First-principles data

formula & space group & system & theory & result & experimental value \\
\hline
Ce1 Cu2 Ge2 & I4/mmm & +0.75% biaxial strain in the (001) plane & PBE & largest spin moment on one atom 0.588 μB; energy relative to the unstrained cell 0.890 meV/atom; mean in-plane stress, positive in tension 1.067 GPa & unstrained Ce1 Cu2 Ge2 (ThCr2Si2 type, I4/mmm): ordered moment = 0.74 μB (for Ce) \\
Eu2 Ga5 Ni12 & R-3m & - & PBE+U & largest spin moment on one atom 6.660 μB & - \\
Ba3 Cr1 La1 O6 & R-3c & - & r2SCAN & largest spin moment on one atom 2.850 μB & - \\
ZnMn2O4 & Imma & - & LDA & largest spin moment on one atom 4.476 μB & - \\
Co1 F6 Hf1 & Cmme & - & r2SCAN & largest spin moment on one atom 2.790 μB & - \\
CdMnZnS3 & Imm2 & - & SCAN & largest spin moment on one atom 4.225 μB & - \\
In1 Ni2 & P63/mmc & on the lattice of Cu2In & PBE & largest spin moment on one atom 0.000 μB & - \\
Bi2 Fe2 Mn2 O9 & P21/c & - & r2SCAN & largest spin moment on one atom 3.940 μB & - \\
Co1 F1 O3 Se1 & P21/c & - & r2SCAN & largest spin moment on one atom 3.060 μB & - \\
Cr1 O6 W1 & Fm-3m & on the lattice of WMoO6 & PBE & largest spin moment on one atom 0.154 μB & - \\
Li1 Ni1 O4 Ru1 & P21 & - & r2SCAN & largest spin moment on one atom 1.850 μB & - \\
Eu3 Rh1 Zn10 & Pmmm & - & PBE+U & largest spin moment on one atom 6.760 μB & - \\
VO2 & I4/m & at 10 GPa & PBE & largest spin moment on one atom 0.755 μB & - \\
C4 Ni3 Zr1 & P63/m & - & PBE & largest spin moment on one atom 0.000 μB & - \\
cubic K2MnF6 & - & - & PBEsol & largest spin moment on one atom 2.700 μB & - \\
Ni1 O6 Se2 Sr1 & C2/c & - & PBE+U & largest spin moment on one atom 1.770 μB & - \\
Co4VGeO8 & P1 & - & PBE+U & largest spin moment on one atom 2.710 μB & - \\
Ba1 Cr2 O7 V1 & Pmmn & - & PBE+U & largest spin moment on one atom 2.100 μB & - \\
rhombohedral LaFeO3 & - & - & MS2 & largest spin moment on one atom 3.883 μB & LaFeO3 (Pnma): ordered moment = 4 μB (for Fe, 290 K, neutron powder diffraction) \\
Ag6 F18 Mn1 Ti2 & P-3m1 & - & PBE+U & largest spin moment on one atom 3.050 μB & - \\
Ag1 F4 Fe1 & P21/c & - & PBE+U & largest spin moment on one atom 4.400 μB & - \\
SrVCr2O7 & Pmmn & - & PBE+U & largest spin moment on one atom 2.120 μB & - \\
Ge1 Hf2 V3 & P63/mmc & - & PBE & largest spin moment on one atom 0.000 μB & - \\
Co8SiGe3 & P-6m2 & - & optB88-vdW & largest spin moment on one atom 0.012 μB & - \\